Calculated properties

| Formula | Space group | measured | Theory | Remark | Pugh's ductility index (B/G) | P-wave velocity V_P [km s⁻¹] | Transverse sound velocity [km s⁻¹] | Mean acoustic wave velocity [km s⁻¹] | θ_D [K] | κ_ph,min [W m⁻¹ K⁻¹] |
|---|---|---|---|---|---|---|---|---|---|---|
| Gd₄CoCd | F4̄3m | - | r2SCAN | metallic, and in good metals electrons carry most of the heat | 2.09 | 3.11 | 1.68 | 1.88 | 188 | 0.41 |
| BaMg₂(PO₄)₂ | P3̄ | - | r2SCAN | - | 2.90 | 5.85 | 2.85 | 3.20 | 383 | 1.0 |
| Ca2LaMg5 | I4/mmm | - | r2SCAN | metallic, and in good metals electrons carry most of the heat | 1.79 | 4.71 | 2.66 | 2.96 | 287 | 0.59 |
| La2Zn3Al5 | P-4m2 | - | r2SCAN | metallic, and in good metals electrons carry most of the heat | 1.54 | 5.35 | 3.15 | 3.49 | 382 | 0.87 |
| Mn3Ta2O8 | I41/a | - | r2SCAN+U | - | 2.91 | 5.35 | 2.60 | 2.92 | 379 | 1.1 |
| RhIrAl2 | P4/mmm | - | r2SCAN | metallic, and in good metals electrons carry most of the heat | 1.94 | 6.01 | 3.32 | 3.70 | 465 | 1.3 |
| SrAuZn₃ | I4mm | - | r2SCAN | metallic, and in good metals electrons carry most of the heat | 3.91 | 3.33 | 1.46 | 1.65 | 179 | 0.46 |
| BaSrCa₂Sb₂O | I4mm | - | r2SCAN+rVV10 | - | 1.49 | 4.35 | 2.59 | 2.87 | 278 | 0.56 |
| LaVSi | P4/nmm | - | r2SCAN | metallic, and in good metals electrons carry most of the heat | 1.82 | 4.11 | 2.32 | 2.58 | 274 | 0.62 |
| C₁₄H₂₂O₈P₂S₂ | P1̄ | - | r2SCAN+rVV10 | - | 2.38 | 3.63 | 1.88 | 2.11 | 296 | 0.92 |
| Ca5MgZn4 | P4/mmm | - | r2SCAN | metallic, and in good metals electrons carry most of the heat | 1.48 | 4.52 | 2.69 | 2.98 | 301 | 0.63 |
| CaCo₄(TeO₃)₄Cl₂ | C2/c | - | r2SCAN+U+rVV10 | - | 1.97 | 3.86 | 2.12 | 2.37 | 282 | 0.72 |
| Pd₆Cu₅Ga | Cmmm | - | r2SCAN | metallic, and in good metals electrons carry most of the heat | 3.09 | 4.84 | 2.30 | 2.59 | 325 | 0.93 |
| 4H-BaMnO₃ | P6₃/mmc | BaMnO3 (15R hexagonal perovskite, R-3m): Debye temperature 358 K (ceramic, calorimetric, relaxation calorimetry) | r2SCAN+U | - | 1.60 | 6.23 | 3.64 | 4.03 | 514 | 1.4 |
| AgAl₃(BO₃)₄ | R32 | - | r2SCAN | - | 1.85 | 8.84 | 4.95 | 5.51 | 791 | 2.4 |
| YScSe₃ | Cmcm | - | r2SCAN | - | 2.41 | 4.72 | 2.44 | 2.73 | 283 | 0.65 |
| MgGa₂TiO₆ | R3 | - | r2SCAN | - | 2.29 | 7.94 | 4.17 | 4.67 | 647 | 2.0 |
| ThV₂O₆(SeO₃) | Pbcm | - | r2SCAN | - | 2.74 | 5.57 | 2.76 | 3.10 | 385 | 1.1 |
| Sc2Si | P-62m | - | r2SCAN | metallic, and in good metals electrons carry most of the heat | 1.62 | 6.98 | 4.06 | 4.50 | 491 | 1.1 |
| ordered CaPd₂Sn₁.₅Ge₀.₅ | P4̄m2 | - | r2SCAN | metallic, and in good metals electrons carry most of the heat | 5.46 | 3.85 | 1.48 | 1.68 | 180 | 0.49 |
| Ca2BN2 | I4/mmm | - | r2SCAN | metallic, and in good metals electrons carry most of the heat | 4.58 | 6.10 | 2.51 | 2.84 | 322 | 0.90 |
| MnGa2Al6 | P-62m | - | r2SCAN | metallic, and in good metals electrons carry most of the heat | 2.55 | 5.58 | 2.83 | 3.17 | 378 | 1.0 |
| Ba₆PtTi₅O₁₈ | P3m1 | - | r2SCAN | - | 1.78 | 5.97 | 3.38 | 3.76 | 472 | 1.3 |
| NbNiGe | Pnma | - | r2SCAN | metallic, and in good metals electrons carry most of the heat | 2.61 | 5.93 | 2.99 | 3.35 | 412 | 1.1 |